Calculated properties

[rev-vdW-DF2] Hf2Se4Te2Zr (space group C2/m): density of states within about 0.4 eV of the Fermi level = 0.171 states/eV per atom
[LAK] Ti4Si3Ge (space group Fmmm), neutral Ge vacancy, 32-atom cell: density of states within about 0.4 eV of the Fermi level = 0.630 states/eV per atom
[r2SCAN+rVV10] HfSeTe (space group P3m1): density of states within about 0.4 eV of the Fermi level = 0.143 states/eV per atom
[RPBE+D3] C15 Al2Ca (space group Fd-3m): density of states within about 0.4 eV of the Fermi level = 0.515 states/eV per atom
[PW91] ScTe (scandium monotelluride) (space group P63/mmc): density of states within about 0.4 eV of the Fermi level = 0.650 states/eV per atom
[DFT (PBE)] AsGaInN (space group Pmm2), substitutional Si on the As site, 25% Si-doped, at a (100) biaxial strain of -2% (ordered structure's axes): density of states within about 0.4 eV of the Fermi level = 0.180 states/eV per atom
[DFT (PBEsol)] NbO8Ti2V (space group P1): density of states within about 0.4 eV of the Fermi level = 0.389 states/eV per atom, spin polarisation near the Fermi level = 72.90 %, largest spin moment on one atom = 1.147 μB, energy of mixing from TiVO4 and TiNbO4 in the Pc structure = -20.39 meV/atom
[DFT (r2SCAN)] Ba2NbO6Zr (space group P4/mmm), neutral Li interstitial, 30 atoms per supercell: density of states within about 0.4 eV of the Fermi level = 0.226 states/eV per atom
[BLYP] L12 FeNi3 (space group Pm-3m): density of states within about 0.4 eV of the Fermi level = 0.835 states/eV per atom, spin polarisation near the Fermi level = -62.54 %, largest spin moment on one atom = 2.769 μB [experiment: ordered moment = 3 μB (for Fe, ordered alloy, approximate value, neutron scattering)]
[DFT (r2SCAN)] CoTe2 (cobalt ditelluride) (space group Pnnm), neutral C interstitial, 24 atoms per supercell: density of states within about 0.4 eV of the Fermi level = 0.669 states/eV per atom
[DFT (PBE)] MoP3TaW (space group Pm): density of states within about 0.4 eV of the Fermi level = 0.416 states/eV per atom
[DFT (PBEsol)] Ga2In2K (space group I4/mmm): density of states within about 0.4 eV of the Fermi level = 0.299 states/eV per atom
[DFT (PBE)] AuCoCuIn (space group F-43m): density of states within about 0.4 eV of the Fermi level = 0.792 states/eV per atom
[DFT (PBE)] Ge2MoSi2W (space group Amm2), substitutional Hf on the W site, 25% Hf-doped: density of states within about 0.4 eV of the Fermi level = 0.256 states/eV per atom
[DFT (PBEsol)] NbRu4TaTi2 (space group P4/mmm), neutral B interstitial, 32 atoms per supercell: density of states within about 0.4 eV of the Fermi level = 0.643 states/eV per atom
[DFT (PBE)] FeIrMn2 (space group Fm-3m), neutral Ir vacancy, 32 atoms per supercell: density of states within about 0.4 eV of the Fermi level = 1.052 states/eV per atom, spin polarisation near the Fermi level = 72.88 %, net spin moment of the cell = 53.63 μB, largest spin moment on one atom = 2.954 μB
[DFT-LDA] cubic rhenium(VI) oxide: density of states within about 0.4 eV of the Fermi level = 0.205 states/eV per atom
[DFT (PBEsol)] TaSi4C5 (space group P3m1), B substituting for C (site 5 of 5), 1 in 20 (remark: doubtful): density of states within about 0.4 eV of the Fermi level = 0.180 states/eV per atom
[optB88-vdW] CuSe2Zn (space group R3m), substitutional P on the Se site (next to 3 Cu and 1 Zn), 12.5% P-doped: density of states within about 0.4 eV of the Fermi level = 0.530 states/eV per atom
[DFT (PBE)] Be2YTaSi2 (space group P-3m1), neutral Be interstitial, 24-atom cell: density of states within about 0.4 eV of the Fermi level = 0.261 states/eV per atom
[rSCAN] CCrSiV (space group R3m), substitutional Ta on the vanadium site, 25% Ta-doped: density of states within about 0.4 eV of the Fermi level = 0.526 states/eV per atom, spin polarisation near the Fermi level = 10.19 %, net spin moment of the cell = 10.85 μB, largest spin moment on one atom = 2.637 μB
[DFT (PBE)] TiTaSi2 (space group Immm), under +1% of biaxial strain in the (010) plane (on the ordered crystal's own axes): density of states within about 0.4 eV of the Fermi level = 0.518 states/eV per atom
[DFT (PBE)] HfOs (space group R-3m), substitutional Zr on the Hf site, 1-in-16 doping, with +2% equibiaxial strain parallel to (111): density of states within about 0.4 eV of the Fermi level = 0.167 states/eV per atom
[DFT (PBEsol)] FeNiPdPt (space group Pmmm), substitutional Ga on the Fe site, 25% Ga-doped: density of states within about 0.4 eV of the Fermi level = 0.862 states/eV per atom, spin polarisation near the Fermi level = -42.40 %, net spin moment of the cell = 14.36 μB, largest spin moment on one atom = 3.106 μB
[DFT (PBEsol)] CaPd5Se (space group P4/mmm), substitutional Al on the Ca site, site fraction 1/4: density of states within about 0.4 eV of the Fermi level = 0.363 states/eV per atom
[DFT (PBEsol)] Ge2SSe3, neutral Se vacancy (site 1 of 3) in a sheet, 36 atoms per supercell: density of states within about 0.4 eV of the Fermi level = 0.217 states/eV per atom
[DFT (PBE)] GePdPt (space group Pm): density of states within about 0.4 eV of the Fermi level = 0.227 states/eV per atom
[LAK] B2Ir3La (space group P6/mmm), substitutional Ba on the La site, 16.7% Ba-doped: density of states within about 0.4 eV of the Fermi level = 0.260 states/eV per atom
[DFT-LDA] Al (aluminium): density of states within about 0.4 eV of the Fermi level = 0.410 states/eV per atom, Drude plasma energy (mean over directions) = 12.60 eV, resistivity times mean free path, ρλ (mean over directions) = 4.919 10⁻¹⁶ Ω m² [experiment: plasma energy = 14.8 eV, product of resistivity and mean free path = 7.6 10⁻¹⁶ Ω m² (single crystal, by Fuchs' model, residual resistivity against thickness)]
[MS2] MoP (molybdenum monophosphide) (space group Amm2), neutral Mo self-interstitial, +2% biaxial strain in the (10-10) plane, 32-atom supercell: density of states within about 0.4 eV of the Fermi level = 0.452 states/eV per atom
[PBE+D3(BJ)] MoS4Ta (space group P-6m2), ε_biaxial = -1.2%, strain plane (0001): density of states within about 0.4 eV of the Fermi level = 0.331 states/eV per atom
[DFT (PBE)] La2MgIn9 (space group P-3m1): density of states within about 0.4 eV of the Fermi level = 0.522 states/eV per atom